DFT results

Calculations on Hf3Ir7Si4 (C2/m) with r²SCAN yield a ratio of absorption cross-section to particle volume for a small sphere suspended in water at wavelengths of 400 to 700 nm of 11 μm²/μm³ and a ratio of absorption cross-section to particle volume for a small sphere suspended in water at wavelengths of 700 to 1350 nm of 4.3 μm²/μm³.

Calculations on tetragonal V2Ga3 (P4/m) with r²SCAN yield a mean atomic volume of 14.3 Å³ per atom.

With r²SCAN, we obtain for rhombohedral Zn3Rh3O8 (R-3m) a normalized volume derivative of the magnetic moment, (V/M)(dM/dV) of 0.36 and a modulus of hydrostatic compression of 189 GPa.

Calculations on monoclinic CaSeO4 (calcium selenate) (P2_1/c) with HSE yield a calculated energy band gap of 6.02 eV.

Calculations on Fr3LaBi2O6 (P-3m1) with HSE yield a calculated energy band gap of 3.91 eV.

Calculations on orthorhombic CaPtCd (Pnma) with r²SCAN yield a plasma frequency of 4.44 eV, a root mean square (RMS) electron velocity on the Fermi surface of 6.84 ×10⁵ m/s, a product of resistivity and mean free path of 17.9 ×10⁻¹⁶ Ω m², an ω_p,min of 4.24 eV, a ħω_p (max) of 4.56 eV and a ρλ product along the best axis of 17.1 ×10⁻¹⁶ Ω m².

Calculations on rhombohedral Ra2MnB6O12 (R-3) with r2SCAN+U yield an E_VBM − E_VBM(opposite spin) of 1.67 eV and an onset of opposite-spin states above the bottom of the conduction band of 0.10 eV.

With r²SCAN, we obtain for hexagonal LuCuIn (P-62m) a calculated energy band gap of 0.00 eV.

With r2SCAN+rVV10, we obtain for Ra2NBr (R-3m) an electron effective mass in the ab plane of 0.24 m_0 and a c-axis electron effective mass of 0.26 m_0.

With r2SCAN+U, we obtain for monoclinic SrCu2(SeO3)2Cl2 (P2_1) a 3d-projected electron count per Cu site in the occupied bands of 9.2, an occupied Cu 3d band center relative to the valence band maximum of -3.21 eV, a 4p-projected electron count per Se site in the occupied bands of 2.1, an occupied Se 4p band center relative to the valence band maximum of -4.80 eV, a 3p-projected electron count per Cl site in the occupied bands of 5.7 and an occupied Cl 3p band center relative to the valence band maximum of -1.19 eV.

With r²SCAN, we obtain for Ti2RuPt5 (Pbam) a second-order elastic constant C44 of 166 GPa, a second-order elastic constant C55 of 167 GPa and a second-order elastic constant C66 of 107 GPa.

With r²SCAN, we obtain for trigonal Ca3Ga3TaSi2O14 (calcium tantalum gallium silicate) (P321) a second-order elastic constant C11 of 160 GPa, a second-order elastic constant C12 of 77.6 GPa, a second-order elastic constant C13 of 80.4 GPa, a second-order elastic constant C33 of 230 GPa, a second-order elastic constant C44 of 33.0 GPa and a second-order elastic constant C14 of -0.6 GPa. In the lab, it shows a C11 of 159.8 GPa (4.2 K, ultrasonic pulse-echo), a C12 of 83.15 GPa (4.2 K, ultrasonic pulse-echo), a C13 of 70.6 GPa (4.2 K, ultrasonic pulse-echo), a C33 of 225.1 GPa (impedance and pulse-echo) and a C44 of 41.5 GPa (impedance and pulse-echo).

With r²SCAN, we obtain for Gd2Cu2O2TeSe (P4mm) an O NQCC (absolute value) of 0.340 MHz, a highest nuclear quadrupole resonance frequency of oxygen of 0.093 MHz, a Te-site V_zz of 13.4 ×10²¹ V/m², a η_Q(Te) of 0.00, a Se-site V_zz of -1.07 ×10²¹ V/m² and a η_Q(Se) of 0.00.

With r²SCAN, we obtain for tetragonal VCrAl (I4mm) a V-site V_zz of -1.01 ×10²¹ V/m², a η_Q(V) of 0.00, a V NQCC (absolute value) of 1.27 MHz, a highest nuclear quadrupole resonance frequency of vanadium of 0.272 MHz, a Cr-site V_zz of -2.63 ×10²¹ V/m² and a η_Q(Cr) of 0.00.

With r²SCAN, we obtain for hexagonal LaRh6Ge4 (P-6m2) an average interband dielectric loss factor ε″ over the 800–2500 nm band of 33.

Calculations on Mn4Ni15Si (P4/mmm) with r²SCAN yield a ρ × λ (worst axis) of 19.8 ×10⁻¹⁶ Ω m² and a spin polarisation of the current of 52 %.

Calculations on cubic MgHfRuRh (F-43m) with r²SCAN yield a calculated SOC-corrected band gap of 0.00 eV.

With r²SCAN, we obtain for MgZr2N3 (Pnma) a bare Drude plasma energy of 4.72 eV, a minimum unscreened plasma energy over polarizations of 3.96 eV, a lowest-energy plasmon of 2.19 eV, a width of the transparency window above the plasmon of 0.82 eV, a −Re(ε)/Im(ε) at a wavelength of 633 nm of 0.36 and a solar absorptivity of the opaque material of 49 %.

With r²SCAN, we obtain for tetragonal Bi2ZnO4 (P4_2/mbc) a r²SCAN bandgap excluding SOC of 2.64 eV.

Calculations on monoclinic Cs2ReI4Cl2 (C2/m) with r2SCAN+rVV10 yield a magnetic moment of 0.00 μB per atom.

Calculations on orthorhombic Ca2Pd2ZnGa (Ibam) with r²SCAN yield a 4p-projected electron count per Ga site in the occupied bands of 2.5 and an occupied Ga 4p band centre relative to E_F of -3.13 eV.

With HSE, we obtain for triclinic C22H24N2NiO8 (P-1) a calculated energy band gap of 3.03 eV.

Calculations on monoclinic GdCl4 (C2/m) with r2SCAN+rVV10 shifted to the HSE06 gap yield a static refractive index n(0) of 1.72, a high-frequency relative permittivity of 2.96, a real part of the complex refractive index at 589 nm of 1.75, a static electronic birefringence of 0.153, a birefringence value (Δn) at λ = 589 nm of 0.167 and an Abbe number of 39.

With r²SCAN, we obtain for monoclinic LaCuAg2 (C2/c) a L* of 76, a CIELAB a* of 0.00, a b* value of 6 and a metric chroma C*_ab of 6.

Calculations on hexagonal RbKSc2S4 (P-6m2) with r²SCAN yield a d_NN(Sc–S) of 2.62 angstrom, a d_NN(K–S) of 3.15 angstrom and a d_NN(Rb–S) of 3.27 angstrom.

Calculations on La5Ag2Al (I4/mcm) with r²SCAN yield a 5d-projected electron count per La site in the occupied bands of 2.3, an occupied La 5d band centre relative to E_F of -1.26 eV, a 4f-projected electron count per La site in the occupied bands of 0.1, an occupied La 4f band centre relative to E_F of -0.95 eV, a 4d-projected electron count per Ag site in the occupied bands of 9.7 and an occupied Ag 4d band centre relative to E_F of -5.17 eV.

With r2SCAN+U, we obtain for trigonal BiNiPaO6 (P312) a mean atomic volume of 13.0 Å³ per atom.

With HSE, we obtain for rhombohedral Li3Co4O8 (R-3m) a largest magnitude of the magnetisation integrated over one Co-centred atomic sphere of 1.01 μ_B.

Calculations on monoclinic AgPt2Se4 (P2/m) with r2SCAN shifted to the HSE06 gap yield a static refractive index n(0) of 3.90, a high-frequency relative permittivity of 15.2, a real part of the complex refractive index at 589 nm of 4.61, a static electronic birefringence of 0.245, a birefringence value (Δn) at λ = 589 nm of 0.657 and a photon energy hν at the 1 per micron onset of direct absorption of 1.14 eV.

Calculations on orthorhombic BaSrPd2In4 (Amm2) with r²SCAN yield a Fermi-level density of states of 0.39 per eV per atom.

Calculations on orthorhombic Fe2Ni (Cmcm) with r²SCAN yield an energy width ΔE of the hyperbolic window of 0.00 eV and an average interband dielectric loss factor ε″ over the 800–2500 nm band of 25.

Calculations on α-PdBi2 (C2/m) with r²SCAN yield a second-order elastic constant C46 of -3.0 GPa.